We ran r²SCAN on monoclinic Na2CO3 (remark: doubtful: it includes the strain energy of another functional's geometry) and found that its E_form is -1.90 eV atom⁻¹. Experimentally, it has a formation enthalpy of -1131 kJ/mol (298 K). When half-Heusler ScAuSn (F-43m) is calculated with PBE, the volume per atom is 23.0 Å³/atom. In experiments on it, the volume is 22.04 Å³/atom (diffraction). We ran SCAN on neutral interstitial H in CrF3 (R-3c) (32-atom cell) and found that its net μ_spin per cell is 25 Bohr magnetons and its maximum site-projected spin moment is 3.043 Bohr magnetons. We ran PW91 on the (010) TiSi surface (Cmmm) (22.7 Å film) (remark: doubtful: it includes the strain energy of another functional's geometry) and found that its surface energy per unit area is 1.08 J/m2. We ran rev-vdW-DF2 on a Bi atom occupying a Hf lattice site in HfSnS4 (P-3m1) (1 in 4) and found that its substitution energy E_sub is 5.00 eV. When Mn3PtNi8 (P4/mmm) is calculated with PBEsol, the N(E) within ~0.4 eV of EF is 1.030 states/eV per atom, the spin polarisation of the electronic states near the Fermi level is -2.25 % and the maximum site-projected spin moment is 3.296 Bohr magnetons. When the (110) rock salt CaTe surface (Fm-3m) (11.1 Å film) is calculated with PBEsol, the E_vac − E_VBM is 4.20 eV. When ordered Si0.375Ge0.625 (P-43m) is calculated with MACE-MPA-0 (machine-learned potential), the volume per atom is 22.0 Å³/atom. We ran LDA on the (010) surface of WMo (Cmme) (8.9 Å film) and found that its work function φ is 4.98 eV. We ran PBEsol on the (0001) corundum-type In2O3 surface (7.3 Å film) and found that its surface energy per unit area is 1.14 J/m2. When a two-dimensional (2D) nanosheet of Sn3Se4S2 (P-1) (1 layer) is calculated with r2SCAN+D3(BJ) (remark: doubtful), the conduction-band effective mass is 0.34 mₑ. We ran HSE06@PBE on a Bi atom occupying a Mo lattice site (next to 4 S and 2 Se) in a sheet of MoSSe (8.33% Bi) and found that its E_vac − E_VBM is 5.45 eV.